DFT results

When FePtNi intermetallic (space group Imm2, orthorhombic) (in the FeCoNi lattice) is calculated with BLYP, the net magnetization is 1.16 μB/atom.
When the copper cadmium tin oxide Cu2CdSnO4 (space group P-3m1, trigonal) is calculated with r²SCAN, the net magnetization is 0.07 μB/atom.
When FeRbGeO4 (space group Pnma, orthorhombic) is calculated with r²SCAN, the net magnetization is 0.00 μB/atom.
We ran HSE06 on the lead titanium ruthenium oxide Pb2TiRuO6 (space group I4/m, tetragonal) (under uniaxial strain of +0.8% in the [001] direction) and found that its net magnetization is 0.20 μB/atom.
We ran PBE on Ir2Co3 intermetallic (space group Immm, orthorhombic) ((001)-plane biaxial strain: -0.75%) and found that its net magnetization is 0.95 μB/atom.
Experiment gives SnFe3 (P63/mmc) a saturation moment per atom of 1.7 μB (single crystal, 2 K, SQUID magnetometry). We ran PBEsol on hexagonal SnFe3 (magnetic ordering: ferromagnetic) and found that its net magnetization is 1.72 μB/atom.
When CrAsO4 (space group Pnma) is calculated with r²SCAN, the net magnetization is 0.50 μB/atom.
Experimentally, Ni0.5Pt0.5 (alloy, Fm-3m) has a saturation moment per atom of 0.22 μB (average moment per atom). When L10 PtNi ((100)-layered antiferromagnetic order) is calculated with PBEsol, the net magnetization is 0.00 μB/atom.
We ran r²SCAN on the niobium nickel oxide NbNi5O8 (space group C2/m, monoclinic) and found that its net magnetization is 0.07 μB/atom.
When the strontium iron oxide Sr2Fe2O5 (space group P4/mmm, tetragonal) (magnetic ordering: ferromagnetic) is calculated with PBEsol, the net magnetization is 0.79 μB/atom.
We ran PBE on CoAl (space group P63/mmc) (spins alternating (0001) planes) and found that its net magnetization is 0.00 μB/atom.
When MnO2 (space group P42nm) is calculated with HSE06, the net magnetization is 0.00 μB/atom.
We ran PBEsol on Co3Pd intermetallic (space group P-3m1, trigonal) (under uniaxial strain of +1.5% in the [0001] direction) (remark: doubtful) and found that its net magnetization is 1.32 μB/atom.
We ran PBE on LiVAsO5 (space group Pnma) (+1.5% uniaxial strain along [100], other dimensions held) and found that its net magnetization is 0.12 μB/atom.
We ran RPBE on LuRhCo intermetallic (space group Imma, orthorhombic) and found that its net magnetization is 0.28 μB/atom.
We ran PBEsol on Ta4CrC5 (space group R-3m) (-1.5% biaxial strain in the (10-10) plane, other dimensions held) and found that its net magnetization is 0.16 μB/atom.
We ran PBE on the chromium sulfide Cr5S8 (space group P-3m1, trigonal) (pressurized to 2 GPa) and found that its net magnetization is 0.99 μB/atom.
When Co3Ni intermetallic (space group P2/m, monoclinic) (ε = +1.5% along [001], all other strain components zero) is calculated with PBEsol, the net magnetization is 1.38 μB/atom.
Experiment gives Pd3Fe (Cu3Au type, Pm-3m) a saturation moment per atom of 1.09 μB (0 K, ordered state). We ran revTPSS on Pd3Fe intermetallic (space group R-3m, rhombohedral) and found that its net magnetization is 0.98 μB/atom.
We ran LDA on rock-salt NiO ((110)-plane biaxial strain: +0.8%) (remark: not the ground state) and found that its net magnetization is 0.00 μB/atom.
We ran PBE on Fe3Co2Pd5 (space group C2/m) (+0.8% biaxial strain in the (100) plane) and found that its net magnetization is 1.45 μB/atom.
When the neodymium palladium arsenide NdPd2As2 (space group I4/mmm, tetragonal) is calculated with PBE, the net magnetization is 0.68 μB/atom.
When the titanium silicide TiSi2 (space group Fm-3m, cubic) is calculated with PBE+SOC, the net magnetization is 0.00 μB/atom.
When the vanadium tin niobium sulfide VSn2NbS8 (space group P2/m, monoclinic) is calculated with LDA, the net magnetization is 0.12 μB/atom.
When VPb3O4F3 (space group R3, rhombohedral) is calculated with PBE+U, the net magnetization is 0.00 μB/atom.
We ran SCAN on Co7Rh intermetallic (space group Amm2, orthorhombic) and found that its net magnetization is 1.63 μB/atom.
When the copper fluoride CuF2 (space group Pbca, orthorhombic) (under uniaxial strain of +1% in the [100] direction) is calculated with r2SCAN+rVV10, the net magnetization is 0.00 μB/atom.
We ran WC on a sheet of VSSe (in the MoSSe lattice) and found that its net magnetization is 0.30 μB/atom.
When the copper cobalt tin selenide Cu2CoSnSe4 (space group C2, monoclinic) is calculated with r²SCAN, the net magnetization is 0.00 μB/atom.
When NiCoAl (space group F-43m) (-1.5% biaxial strain in the (001) plane) is calculated with PBEsol, the net magnetization is 0.36 μB/atom.
We ran r²SCAN on the tantalum vanadium oxide TaVO4 (space group Cmmm, orthorhombic) (in the TaNbO4 lattice) and found that its net magnetization is 0.33 μB/atom.
We ran r²SCAN on Co4Ni3Cu (space group Pmmm) (at 2 GPa) and found that its net magnetization is 1.18 μB/atom.